Formula, Space group, expt., Theory, Result
Sc2V2O7, "Fd-3m, No. 227", -, r²SCAN+U, shear modulus 102 GPa; Young's modulus 265 GPa
Zr2Zn2Al, P4/mbm, -, r2SCAN, bulk modulus 116 GPa
YHf3N4, R-3m, -, r2SCAN, net moment 0.00 μB per atom
Ca3FeRhO6, "R-3c, No. 167", volume 11.94 Å³/atom (diffraction), r2SCAN, volume 11.8 Å³ per atom